MgZn4O5 (P3m1), +3% uniaxial strain along [1-100] by r2SCAN -> mean electron effective mass 0.25 electron masses
orthorhombic MnCoNi2 (No. 47), +1.5% uniaxial deformation along [010] by PBE -> lattice constant a 2.540 Å, lattice constant b 3.602 Å, lattice constant c 5.024 Å, density 8.354 g/cm³, mean distance to the nearest neighbour 2.475 Å, shortest distance from Co to its first shell of neighbours 2.512 Å
orthorhombic Re2FeCu (No. 25), -3.6% uniaxial deformation along [001] by PBEsol -> net magnetic moment 0.33 μB per atom
B2 ruthenium aluminide (No. 221), -3% equibiaxial strain in (001) by PBEsol -> lowest optical phonon at the zone centre (negative if imaginary) 335.4 cm⁻¹
Mg2SnGeN4 (Pc) by PET-MAD-S 1.6 (machine-learned potential) -> shear modulus (Hill average) 77.66 GPa, Young's modulus (Hill average) 196.2 GPa
trigonal GeSSe (No. 156) by LDA -> bulk modulus 41 GPa
clinocervantite (antimony tetroxide), +1.6% uniaxial deformation along [001] by PBEsol -> calculated smallest direct gap 2.277 eV [observed: unstrained SbO2 (Pna21): band gap = 3.26 eV (powder, UV-vis absorption at room temperature)]
trigonal ordered In0.25Ga0.75S (No. 156), using the InGa3Se4 cell parameters by rVV10 -> lowest optical phonon at the zone centre (negative if imaginary) 13.20 cm⁻¹
cubic NiSi2 (nickel disilicide) (No. 225), -0.75% uniaxial deformation along [110] by PBEsol -> density of states within about 0.2 eV of the Fermi level 0.298 states/eV per atom, mean Fermi velocity 6.550 10⁵ m/s, energy relative to the unstrained cell 0.341 meV/atom, uniaxial stress, positive in tension -1.130 GPa
zinc-blende AlAs (F-43m) by r2SCAN -> shear modulus (Hill average) 44.59 GPa, Young's modulus (Hill average) 112.0 GPa, energy relative to the Pa-3 structure -179.5 meV/atom, Poisson's ratio (Hill average) 0.256, Vickers hardness (empirical estimate) 6.733 GPa [observed: shear modulus = 44 GPa, Young's modulus = 116 GPa, Poisson's ratio = 0.26 (zincblende), microindentation hardness = 500 kgf/mm² (sphalerite, 50 g load)]
MnFe2Co2Ni7 (Pmmm), -2% biaxial strain in the (001) plane by PET-OMat-S (machine-learned potential) -> energy relative to the unstrained cell 6.252 meV/atom, mean in-plane stress, positive in tension -4.769 GPa
rhombohedral InScZnO4 (No. 160) by LDA -> mean electron effective mass 0.27 electron masses